Calculated properties

Task: estimate the HSE06 result for tetragonal NiPt$_{2}$Sn (No. 123).
Answer: bulk modulus B 212 GPa

Task: estimate the MACE-MPA-0 (machine-learned potential) result for tetragonal AgCoNi$_{2}$Pd$_{4}$ (No. 99).
Answer: G$_{Hill}$ 61.96 GPa, E$_{VRH}$ 163.9 GPa, C$_{11}$ 246.8 GPa, C$_{12}$ 74.06 GPa, C$_{13}$ 135.0 GPa and C$_{33}$ 206.8 GPa

Q: What does PBEsol give for hexagonal SiVZr (No. 189) (with the lattice vectors of ZrTiSi)?
A: The net magnetic moment μ is 0.2 μB/atom.

Task: estimate the SevenNet-l3i5 (machine-learned potential) result for tetragonal ClCuLaO$_{7}$Sb$_{2}$ (No. 123).
Answer: bulk modulus B 129 GPa

Task: estimate the PET-MAD-S 1.6 (machine-learned potential) result for monoclinic C$_{5}$Ge$_{7}$Pb$_{4}$ (No. 6).
Answer: volume 20 Å3/atom

Q: What does PBEsol give for rhombohedral C$_{3}$SiZr$_{8}$ (No. 166) (P = 8 GPa)?
A: The volume is 17 Å3/atom.

Task: estimate the rVV10 result for triclinic C$_{14}$H$_{14}$N$_{4}$O$_{4}$ (No. 2).
Answer: volume 9 Å3/atom
When it is measured, the volume is 9.93 Å³/atom (298 K, diffraction).

Task: estimate the MACE-MPA-0 (machine-learned potential) result for monoclinic BaBiCuS$_{3}$ (No. 11).
Answer: volume 26 Å3/atom

Q: What does PBEsol give for trigonal GeSiTa (No. 151)?
A: The density of electronic states g(E) within roughly 0.2 eV on either side of the Fermi level is 0.357 states/eV per atom.

Task: estimate the PET-MAD-S 1.6 (machine-learned potential) result for tetragonal O$_{6}$SeY$_{2}$ (No. 121) ((110) plane strained biaxially by -2%).
Answer: volume 13 Å3/atom

Task: estimate the HSE06 result for monoclinic BeSe$_{2}$Zn (No. 8) (+1.6% axial strain in the [010] direction).
Answer: calculated lowest direct band-gap energy E$_{dir}$ 3.501 eV, energy difference ΔE with respect to the unstrained lattice 1.535 meV per atom and uniaxial tensile stress (negative in compression) 1.595 GPa

Q: What does SG4 give for triclinic AsBiGa$_{2}$Sn$_{4}$ (No. 1)?
A: The density of electronic states g(E) within roughly 0.4 eV on either side of the Fermi level is 0.195 states/eV per atom.

Q: What does MS1 give for Ca2CrO4 (I4/mmm) (no spin)?
A: The density of electronic states g(E) within roughly 0.4 eV on either side of the Fermi level is 0.460 states/eV per atom and the energy relative to the FM-initialized state is 927.4 meV per Cr atom.

Q: What does r²SCAN give for tetragonal BaIrP$_{2}$Rh (No. 119)?
A: The volume is 20 Å3/atom.

Q: What does LDA give for shcherbinaite (O$_{5}$V$_{2}$) (+1.5% [001]/[010] shear strain)?
A: The effective mass of electrons is 2.53 m_0.

Q: What does PET-OMat-S (machine-learned potential) give for orthorhombic Co$_{2}$TaY$_{2}$ (No. 71)?
A: The E$_{f}$ is -0.2 eV atom⁻¹.

Q: What does r²SCAN give for ZrZn2Ga (P63/mmc)?
A: The volume is 17 Å3/atom.

Task: estimate the r2SCAN+D3(BJ) result for triclinic C$_{16}$H$_{11}$N$_{3}$ (No. 2) (remark: doubtful).
Answer: hole effective mass m$_{h}$* harmonically averaged over directions 2.824 m_0

Q: What does PBEsol give for tetragonal ordered Mg$_{0.5}$Zn$_{0.5}$S (No. 115) ((001) plane strained biaxially by +1.5%)?
A: The cell length a is 3.940 Å, the lattice constant c is 5.423 Å, the mass per unit volume is 3.034 g/cm^3, the average nearest-neighbor distance ⟨d$_{NN}$⟩ is 2.371 Å, the minimum distance from Zn to its nearest neighbors is 2.349 Å and the maximum first-shell bond length around zinc is 2.349 Å.

Q: What does PET-MAD-S 1.6 (machine-learned potential) give for rhombohedral AlIn$_{5}$P$_{7}$Sb (No. 160)?
A: The E$_{f}$ is -0.3 eV atom⁻¹.

Q: What does PET-MAD-S 1.6 (machine-learned potential) give for tetragonal Au$_{2}$CuPbTe$_{4}$ (No. 121)?
A: The G$_{Hill}$ is 9.85 GPa, the E$_{VRH}$ is 27.72 GPa, the C$_{11}$ is 57.16 GPa, the C$_{12}$ is 45.88 GPa, the C$_{13}$ is 46.86 GPa and the C$_{33}$ is 54.26 GPa.

Task: estimate the PET-OMat-S (machine-learned potential) result for Fe2PtAl3 (P4/mmm).
Answer: G$_{Hill}$ 89.07 GPa, E$_{VRH}$ 228.5 GPa, C$_{11}$ 241.8 GPa, C$_{12}$ 151.3 GPa, C$_{13}$ 123.8 GPa and C$_{33}$ 295.9 GPa

Q: What does r²SCAN give for vacancy-ordered double perovskite Cl$_{6}$PtRb$_{2}$ ((001) plane strained biaxially by -0.5%) (remark: doubtful)?
A: The effective mass of electrons is 0.74 m_0.

Q: What does PBEsol give for orthorhombic Si$_{5}$Sn (No. 21) (with the lattice vectors of GeSi$_{5}$) (remark: doubtful: the gap is so narrow that the bands may be crossed or inverted)?
A: The calculated energy gap is 0.1 eV.

Q: What does HSE12+SOC give for rhombohedral C$_{3}$W$_{4}$ (No. 166) (with the lattice vectors of V$_{4}$C$_{3}$)?
A: The calculated energy gap is 0.0 eV.

Task: estimate the PBEsol result for Ti3Ru5 (P4/mmm).
Answer: frequency of the lowest Γ-point optical mode (negative values denote imaginary frequencies) 74.00 cm-1

Task: estimate the r²SCAN result for La2IrO5 (I4/m) (-0.8% biaxial strain in the (100) plane).
Answer: density of electronic states g(E) within roughly 0.4 eV on either side of the Fermi level 0.591 states/eV per atom, energy difference ΔE with respect to the unstrained lattice 1.480 meV per atom and mean in-plane stress σ$_{∥}$ (positive = tensile) -1.952 GPa

Q: What does PBEsol+DMFT give for trigonal Cl$_{6}$CrRbV (No. 163) ((0001) plane strained biaxially by +0.5%)?
A: The largest long-lived d-shell local moment in the paramagnetic state is 3.003 Bohr magnetons and the maximum equal-time d-shell moment is 3.126 Bohr magnetons.

Q: What does optB88-vdW give for orthorhombic Ge$_{6}$NbV$_{2}$ (No. 21) (under biaxial strain of -2.25% in the (010) plane, other dimensions fixed)?
A: The density of electronic states g(E) within roughly 0.2 eV on either side of the Fermi level is 0.530 states/eV per atom.

Q: What does PET-MAD-S 1.6 (machine-learned potential) give for BaNiO3 (P63mc) (+2.25% biaxial strain in the (0001) plane, other dimensions held) (remark: doubtful)?
A: The energy difference ΔE with respect to the unstrained lattice is 8.810 meV per atom and the mean in-plane stress σ$_{∥}$ (positive = tensile) is 4.477 GPa.

Task: estimate the r2SCANh result for trigonal AsCaMg$_{2}$Sb (No. 156).
Answer: calculated energy gap 1.8 eV

Task: estimate the vdW-DF2 result for orthorhombic SSc$_{3}$Zn (No. 63).
Answer: calculated energy gap 0.0 eV